Computed values

[r²SCANh] Ba3NiO4 [R-3]: theoretical Eg = 3.0 eV
[PBE0] CuAl7W12O48 [P1]: theoretical Eg = 3.2 eV
[HSE06+D3] HgGa4As4Se [Cm]: theoretical Eg = 1.2 eV
[r²SCANh] PbZn31O16Se16 [C2]: theoretical Eg = 1.5 eV
[HSE06] Ba2AgScO4 [P4/mmm]: theoretical Eg = 3.2 eV
[r2SCAN] RhPd [R-3m]: theoretical Eg = 0.0 eV
[r2SCAN] Sc2CuGe [P21/m]: theoretical Eg = 0.0 eV
[HSE06] LaRhGeO [P4/nmm]: theoretical Eg = 0.0 eV
[DD-r²SCANH with spin-orbit coupling] tungsten dinitride [Fd-3m]: theoretical Eg = 1.4 eV
[HSE06] Ba3TaAs3O [Pnma]: theoretical Eg = 1.6 eV
[HSE06] BiGeTe3 [R-3]: theoretical Eg = 1.1 eV
[r²SCAN+U] Li5Ni3Mn2O10 [P-1]: theoretical Eg = 0.7 eV
[r²SCAN+rVV10] Y4GeS3 [I4/mmm]: theoretical Eg = 0.0 eV
[r²SCANh] Bi8Cd16Sb7PO48 [R3]: theoretical Eg = 3.2 eV
[HSE06] LuAsO4 [I41/amd]: theoretical Eg = 6.0 eV
[HSE06] Ag4BeGe2S7 [Cc]: theoretical Eg = 2.0 eV
[HSE06] Ho5AsTe5 [C2/m] (remark: 4f levels left out): theoretical Eg = 0.0 eV
[HSE06] Pb8Ti7GeO24 [Pm-3m]: theoretical Eg = 2.7 eV
[r²SCAN+rVV10] AgIn3As2Se2 [Fmm2]: theoretical Eg = 0.1 eV
[HSEsol] Mg8Hg8Zn15SnSe32 [P-4]: theoretical Eg = 0.9 eV
[HSE06] zinc tin antimonide [I-42d]: theoretical Eg = 0.6 eV [expt.: band gap 0.4 eV]
[DD-RSH-CAM] Be36(CPN)(CN2)35 [Fmm2]: theoretical Eg = 5.3 eV
[HSE06] SrAg2SiSe4 [I222]: theoretical Eg = 1.0 eV
[HSE06+D3] Ag2BeSnS4 [I-4]: theoretical Eg = 2.2 eV